Simulation summary

formula, symmetry, system, experiment, functional, remark, result
FePt8, I4/mmm, -, -, vdW-DF-C09, -, magnetic moment 0.55 μB per atom
MoPt3Cu2, P4/mmm, (001)-plane biaxial strain: +1%, -, DFT (r2SCAN), -, strain normal to the (001) plane -1.387 %
WMoS3Se, -, "sheet, +2% uniaxial strain in its plane, at right angles to a shortest lattice vector", -, hybrid DFT (HSE06), -, lowest optical phonon at the zone centre (negative if imaginary) 126.9 cm⁻¹
In2Al2BP5, Cm, (010)-plane biaxial strain: +2.4%, -, hybrid DFT (HSE06), -, longest distance from B to its first shell of neighbours 2.190 Å; strain normal to the (010) plane -1.360 %
Co3GaC, Pm-3m, -, -, MACE-MPA-0 (machine-learned potential), -, shear modulus (Hill average) 91.82 GPa; Young's modulus (Hill average) 240.4 GPa; elastic constant C11 389.8 GPa; elastic constant C12 119.9 GPa; elastic constant C44 70.64 GPa; Poisson's ratio (Hill average) 0.309
SrCaAu2Si2, P-3m1, -, -, PET-OMat-S (machine-learned potential), -, formation energy -0.66 eV per atom
TiMnTe4, C2/m, at 2 GPa, -, rev-vdW-DF2, -, volume 24.6 Å³ per atom
dithallium sulfide, P-3m1, -, volume = 28.71 Å³/atom (diffraction), DFT (PBEsol), doubtful: it relaxed to a cell whose proportions differ from the given one's by over 8%, volume 29.1 Å³ per atom
SrSi2-type barium silicide, -, (001)-plane biaxial strain: +0.75%, -, SevenNet-0 (machine-learned potential), -, lowest optical phonon at the zone centre (negative if imaginary) 32.73 cm⁻¹
Cu6Ga, R-3m, constrained to the Cu6Pb lattice, -, DFT (r2SCAN), -, density of states within about 0.2 eV of the Fermi level 0.326 states/eV per atom; elastic constant C11 142.8 GPa; elastic constant C12 63.55 GPa; elastic constant C13 32.13 GPa; elastic constant C33 14.87 GPa; elastic constant C44 21.15 GPa
Ba2LaTaO6, C2/m, -, -, hybrid DFT (HSE06), -, calculated band gap 5.09 eV
W3Se3S2Te, Cm, shear strain of +2.25% between the [100] and [010] directions, -, rev-vdW-DF2, -, electron effective mass 0.60 electron masses
Hf2RhNi3Al2, P3m1, -, -, MACE-MPA-0 (machine-learned potential), -, bulk modulus 162 GPa
LaRhPtSi2, P4/nmm, -, -, SevenNet-l3i5 (machine-learned potential), -, lowest optical phonon at the zone centre (negative if imaginary) 66.01 cm⁻¹
Ti4AgAl5, P4/mmm, -, -, vdW-DF3-opt1, -, density of states within about 0.2 eV of the Fermi level 0.745 states/eV per atom
MnGaAl3, Imma, spins antiparallel between neighbouring (110) planes, -, DFT (r2SCAN), -, magnetic moment 0.00 μB per atom
Mg3Y4Co2, P2/m, -0.75% [100] uniaxial strain, -, SevenNet-0 (machine-learned potential), -, "energy relative to the unstrained cell 0.168 meV/atom; uniaxial stress, positive in tension -0.319 GPa"
C4H6O2Se2, P-1, -, -, DFT (LDA), doubtful: it includes the strain energy of another functional's geometry, formation energy -0.41 eV per atom
HfTa2VO8, C222, -, -, DFT (r2SCAN), -, density 7.623 g/cm³; mean distance to the nearest neighbour 1.999 Å; lattice constant a 5.591 Å; lattice constant b 10.02 Å; lattice constant c 5.596 Å; mean distance from the Ta site to its 6 nearest neighbours 1.998 Å
Ag2ZnSiTe4, I-4, constrained to the Na2ZnSiTe4 lattice, -, TASK, -, electron effective mass 0.18 electron masses
Nb2V2C3N, R-3m, -, -, DFT (r2SCAN), -, density of states within about 0.2 eV of the Fermi level 0.383 states/eV per atom; shear modulus (Hill average) 187.2 GPa; Young's modulus (Hill average) 467.2 GPa; elastic constant C11 560.1 GPa; elastic constant C12 169.7 GPa; elastic constant C13 193.2 GPa
MgIn2GeN4, I-42m, -, -, hybrid DFT (HSE06), -, volume 13.5 Å³ per atom
Hg3SSe2, P3m1, -, -, DFT (PBEsol), -, formation energy -0.18 eV per atom
RbMgBiCl6, P312, at 1.5 GPa, -, DFT (PBEsol), -, volume 28.8 Å³ per atom
La2Bi4O8BrCl, I4/mmm, -, -, hybrid DFT (HSE06), -, calculated smallest direct gap 2.792 eV
LiLa2AuO2Se2, P-4m2, -, -, DFT (PBEsol), without LO-TO splitting, highest zone-center phonon 433 cm⁻¹
Hf2PtNiSi2, R3m, -, -, LAK, -, hole mass (harmonic mean over directions) 0.585 m_e
Hf5RhIr4, P4/mmm, -, -, DFT (PBEsol), -, formation energy -0.87 eV per atom
MgGe6, Cmcm, -, -, PET-OMat-S (machine-learned potential), -, volume 23.0 Å³ per atom
Ru4Ir3RhCo2, C2, -, -, rMS-RPBEl, -, density of states within about 0.2 eV of the Fermi level 0.897 states/eV per atom; spin polarisation near the Fermi level -1.82 %; largest spin moment on one atom 1.226 μB
Ga4N3P, R3m, -, -, DFT (r2SCAN), -, reflectance at 589 nm 18.97 %; refractive index at 589 nm 2.542; extinction coefficient at 589 nm 0.040; refractive index at 193 nm 2.673; extinction coefficient at 193 nm 2.057
MnNi2Li, Fm-3m, -, -, DFT (PBEsol), doubtful, density of states within about 0.2 eV of the Fermi level 0.363 states/eV per atom